Simulation summary

Sr2CdHg [Fm-3m] / DFT-LDA / DOS near E$_{F}$ (about ±0.4 eV): 0.640 states/eV per atom / alloy formation enthalpy from the Pm-3m parent compounds SrCd and SrHg: 3.272 meV atom⁻¹
trigonal LiYHfZr [P3m1] / DFT (PBEsol) / DOS near E$_{F}$ (about ±0.4 eV): 1.094 states/eV per atom
hexagonal CaCu$_{5}$ [P6/mmm] / DFT (PBE) / DOS near E$_{F}$ (about ±0.4 eV): 0.400 states/eV per atom
TaWC2 [Pmm2], neutral Ta vacancy, 32-atom cell / DFT (PBE) / DOS near E$_{F}$ (about ±0.4 eV): 0.460 states/eV per atom
Zr2NiAs2 [P63/mmc] / DFT (PBEsol) / DOS near E$_{F}$ (about ±0.4 eV): 0.245 states/eV per atom
hexagonal LuHf$_{2}$Zr [P-6m2] / DFT (PBE) / DOS near E$_{F}$ (about ±0.4 eV): 0.933 states/eV per atom
hexagonal LaNbInC [P6$_{3}$mc], Al atom occupying an In lattice site (AlIn), 12.5% Al doping / DFT (r2SCAN) / DOS near E$_{F}$ (about ±0.4 eV): 0.577 states/eV per atom
monoclinic Si$_{6}$C$_{5}$Ge [Cm], Ga atom occupying a Si lattice site (GaSi) (site 2 of 6), 8.33% Ga doping / DFT (r2SCAN) / DOS near E$_{F}$ (about ±0.4 eV): 0.040 states/eV per atom
trigonal VSi$_{2}$ [P3$_{1}$12] / DFT (r2SCAN) / DOS near E$_{F}$ (about ±0.4 eV): 0.438 states/eV per atom
tetragonal Co$_{2}$HfSi$_{2}$ [I4/mmm], Sc atom occupying a Hf lattice site (ScHf), at a (001) biaxial strain of -1.5% (ordered structure's axes), site fraction 1/5 / DFT (PBE) / DOS near E$_{F}$ (about ±0.4 eV): 0.537 states/eV per atom
cubic AuMnSn [F-43m] / vdW-DF2 / DOS near E$_{F}$ (about ±0.4 eV): 0.297 states/eV per atom / near-E$_{F}$ spin polarization: 32.48 % / largest atomic spin magnetic moment: 4.052 μB; vs expt.: ordered moment 3.8 μB (for Mn)
orthorhombic TiNb$_{2}$MoSi$_{8}$ [C222], Bi atom occupying a Si lattice site (BiSi) (next to 1 Mo, 2 Nb, 9 Si and 2 Ti), 6.25% Bi doping / DFT (r2SCAN) / DOS near E$_{F}$ (about ±0.4 eV): 0.363 states/eV per atom
WSiC2 [R3m] / DFT (PBEsol) / DOS near E$_{F}$ (about ±0.4 eV): 0.404 states/eV per atom
monoclinic WPt$_{6}$Al$_{6}$ [Cm], neutral Al monovacancy (VAl) (site 4 of 4), 26-site supercell / DFT (PBE) / DOS near E$_{F}$ (about ±0.4 eV): 0.412 states/eV per atom
trigonal PtAuBiSn [P3m1] / AM05 / DOS near E$_{F}$ (about ±0.4 eV): 0.457 states/eV per atom
NiCuAl2 [P4/mmm], Ag substituting for Cu, 25% Ag / DFT-LDA / DOS near E$_{F}$ (about ±0.4 eV): 0.245 states/eV per atom